Computed values

We ran LDA on a Cl-for-O substitution (ClO) (2-fold site) in orthorhombic PbTiO3 (Cmm2) (-2.4% biaxial strain in the (110) plane, 1/24 doping) and found that its calculated widest gap near the Fermi level is 1.824 eV and its calculated gap between filled and empty levels is 0.000 eV.
When trigonal Au2Cu2In3Sn (P3m1) is calculated with revPBE+D3(BJ), the calculated band gap is 0.00 eV.
We ran PBE on orthorhombic Ta3CN2(010) surface (Amm2) (t_film = 9.2 Å) and found that its mean distance to the nearest neighbour is 2.053 Å, its distance between the film's outermost nuclei is 8.247 Å and its shortest distance between two atoms is 1.978 Å.
We ran HSE06 on cubic In4SbAs3 (P-43m) (remark: doubtful: it includes the strain energy of another functional's geometry) and found that its energy of mixing from InSb and InAs in the F-43m structure is 20.84 meV/atom.
We ran PBEsol on a neutral As monovacancy (VAs) in CuAu-I InAlAs2 (32 atoms per supercell, pure elements as reference) (remark: doubtful: it includes the strain energy of another functional's geometry) and found that its formation energy is 3.35 eV.
When a 2D sheet of 1T-HfSe2 (P-3m1) (4-layer-thick film) is calculated with HSE06, the calculated smallest direct gap is 2.159 eV. Experimentally, bulk HfSe2 (1T, P-3m1) has a smallest direct gap of 2.02 eV (reflectivity).
When an In-for-Ca substitution (InCa) in rhombohedral SrCaF4 (R-3m) (in-plane biaxial strain of -1.5%, (0001) orientation (pseudocubic {111}), 1-in-4 substitution) is calculated with PBE, the net spin moment of the cell is 1 μB and the largest spin moment on one atom is 0.493 μB.
We ran PBE on monoclinic Bi3SbPO4Cl (Cm) (remark: doubtful: the cell and its end members may not have kept one structure) and found that its energy of mixing from Bi4PO4Cl and Sb4PO4Cl in the C2/m structure is -27.04 meV/atom.
We ran mBJ on N substituting for O in tetragonal LaVO4 (I41/amd) (12.5% N) and found that its net spin moment of the cell is 1 μB and its largest spin moment on one atom is 0.590 μB.
When cubic MoAl12(001) surface (Im-3) (t_film = 3.8 Å) is calculated with LDA, the density of states within about 0.2 eV of the Fermi level is 0.698 states/eV per atom.
When a neutral Si-on-Ge antisite in Mg8SiGe3 (Pm-3m) (24-atom cell) is calculated with HSE06, the calculated widest gap near the Fermi level is 0.468 eV and the calculated gap between filled and empty levels is 0.468 eV.
When O substituting for N (site 2 of 3) in HfZr4N5 (C2/m) (1 in 15) is calculated with PBEsol, the substitution energy is -1.35 eV.
When monoclinic TiIrSi2(010) surface (P21/m) (t_film = 8.0 Å) is calculated with PBE (remark: doubtful: it includes the strain energy of another functional's geometry), the surface energy is 1.25 J/m².
When fluorite-type SrF2(111) surface (t_film = 13.3 Å) is calculated with PBE+D4, the ionization potential is 7.71 eV. Experiment gives SrF2 (Fm-3m) an ionisation energy of 10.96 eV (printed as work function, Fermi energy plus half the gap).
We ran PBEsol on monoclinic MnFe6(100) surface (C2/m) (t_film = 4.4 Å) and found that its surface energy is 3.10 J/m².
We ran HSE06@PBE on trigonal Sn4TeS3Se4 (P3m1) and found that its calculated smallest direct gap is 1.349 eV.
When trigonal TaNbC(11-20) surface (P3m1) (t_film = 6.2 Å) is calculated with PBE, the density of states within about 0.2 eV of the Fermi level is 0.924 states/eV per atom.
When Ti2MnCo (P4/mmm) is calculated with r2SCAN, the net magnetic moment is 0.06 μB per atom.
When monoclinic AlGaBP3 (Pm) is calculated with PW91, the hole mass (harmonic mean over directions) is 0.279 m_e.
When tetragonal HfNi4As2 (P42/mnm) is calculated with PBE, the volume is 13.4 Å³ per atom.
We ran PBEsol on the (100) surface of SnGeO4 (Cmmm) (12.9 Å film) and found that its surface energy is 1.16 J/m².
When monoclinic MnCoGe2 (C2/m) is calculated with LDA, the net magnetic moment is 0.12 μB per atom.
We ran PBEsol on orthorhombic Si3Ge2Sn (Imm2) and found that its lattice constant a is 4.014 Å, its lattice constant b is 4.035 Å and its lattice constant c is 17.13 Å.
When the (11-20) surface of Pb3SSeTe (P3m1) (6.4 Å film) is calculated with MACE-MPA-0 (machine-learned potential), the surface energy is 0.36 J/m².
When orthorhombic CdCuGe (Ima2) is calculated with PBEsol, the density of states within about 0.4 eV of the Fermi level is 0.347 states/eV per atom.
We ran optB88-vdW on a neutral S monovacancy (VS) (next to 3 Mo) in orthorhombic TaMo3S6Se2 (Imm2) (24 atoms per supercell, pure elements as reference) (remark: doubtful: it includes the strain energy of another functional's geometry) and found that its formation energy is 3.24 eV.
When orthorhombic LaAlRu (Imma) is calculated with PET-OMat-S (machine-learned potential), the formation energy is -0.43 eV per atom.
We ran PBE on trigonal In2GaAlN4 (P3m1) and found that its volume is 13.6 Å³ per atom.
We ran revPBE on As substituting for Te (10-fold site) in K5Te3 (P-1) (1 in 12) (remark: doubtful: the moment doesn't fit the electron count, so bands are partly filled on this k-mesh) and found that its net spin moment of the cell is 2 μB and its largest spin moment on one atom is 1.350 μB.
We ran PET-OMAD-S+D3(BJ) (machine-learned potential) on P substituting for Ge in Ti4GeC3 (P-43m) (1 in 4) and found that its substitution energy is -2.44 eV.
When a neutral Te monovacancy (VTe) (site 1 of 3) in monoclinic SnGe4Se2Te3 (Cm) (30 atoms per supercell, pure elements as reference) is calculated with PBEsol, the formation energy is 2.29 eV.
When a neutral Hf-on-Sn antisite in Hf2SnSiO8 (I-4m2) (48-atom cell, from the pure elements) is calculated with optB88-vdW (remark: doubtful: it includes the strain energy of another functional's geometry), the formation energy is -5.57 eV.